With r2SCAN, we obtain for LaLuCo2Si2 in Imma (remark: doubtful: two programs disagree under PBEsol) a c-axis length of 14.99 Å.

Calculations on chalcopyrite CuGaTe2 in I-42d (+1% [100] uniaxial strain) with HSE06 yield a c-axis length of 11.99 Å, a mass per unit volume of 5.815 g cm⁻³, a ⟨dNN⟩ of 2.610 Å, a min. Te–1NN distance of 2.599 Å, a maximum first-shell Te–neighbour separation r_max of 2.645 Å and a mean transverse strain ε_trans of -0.335 %. In the lab, unstrained CuGaTe2 (chalcopyrite, I-42d) shows a density of 5.99 g/cm³. In the lab, unstrained CuGaTe2 (I-42d) shows a = 6.019, c = 11.931 Å (polycrystal, 99% dense, powder XRD).

With PBEsol, we obtain for CaAgBiO4 in I-4 (remark: doubtful) a c-axis length of 10.16 Å.

Calculations on MgBiSbF8 in Cm with r2SCAN+D3(BJ) (remark: doubtful) yield a c-axis length of 4.842 Å.

With r2SCAN, we obtain for HP3-SiS2 ((100) biaxial strain, ε = +0.8%) a c-axis length of 8.764 Å, a mass per unit volume of 2.264 g cm⁻³, a ⟨dNN⟩ of 2.138 Å, a min. Si–1NN distance of 2.137 Å, a maximum first-shell Si–neighbour separation r_max of 2.140 Å and a relative change in the (100) interplanar spacing of -0.349 %. Experimentally, unstrained SiS2 (I-42d) has a = 5.42, c = 8.718 Å (diffraction). Experimentally, unstrained SiS2 (orthorhombic, Ibam) has a density of 2.02 g/cm³.

With HSE06, we obtain for Cd3ZnSeTe3 in R3m (-0.75% biaxial strain in the (10-10) plane) a c-axis length of 43.78 Å, a mass per unit volume of 5.638 g cm⁻³, a ⟨dNN⟩ of 2.690 Å, a min. Cd–1NN distance of 2.703 Å, a maximum first-shell Cd–neighbour separation r_max of 2.825 Å and a relative change in the (10-10) interplanar spacing of 0.703 %.

Calculations on RbScC2S4O2 in P-1 with r2SCAN (remark: doubtful: two programs disagree under PBEsol) yield a c-axis length of 7.545 Å.

Calculations on Cu4Ni2Sn3Sb3 in R32 ((11-20) biaxial strain, ε = +2%) with r2SCAN yield a c-axis length of 15.41 Å, a mass per unit volume of 8.148 g cm⁻³, a ⟨dNN⟩ of 2.585 Å, a min. Sn–1NN distance of 2.657 Å, a maximum first-shell Sn–neighbour separation r_max of 2.737 Å and a relative change in the (11-20) interplanar spacing of -1.936 %.

With PBEsol, we obtain for CaTl2I4 in C2/m (-3.6% [010] uniaxial strain) (remark: doubtful) a c-axis length of 9.370 Å.

With r2SCAN, we obtain for LiCuInAlTe4 in I-4 (+3% uniaxial strain along [110]) a c-axis length of 12.30 Å, a mass per unit volume of 4.930 g cm⁻³, a ⟨dNN⟩ of 2.661 Å, a min. Cu–1NN distance of 2.608 Å, a maximum first-shell Cu–neighbour separation r_max of 2.643 Å and a mean transverse strain ε_trans of -0.822 %.

With HSE06, we obtain for FrFeF6 in R-3m (remark: doubtful: two programs disagree under PBEsol) a c-axis length of 8.189 Å.

Calculations on litharge (PbO) (-3% [001] uniaxial strain) with r2SCAN+rVV10 (remark: doubtful: the pseudopotential, basis or grid may have caused an error) yield a c-axis length of 4.839 Å. As measured, unstrained PbO (P4/nmm) has c = 5.023 Å (300 K, diffraction).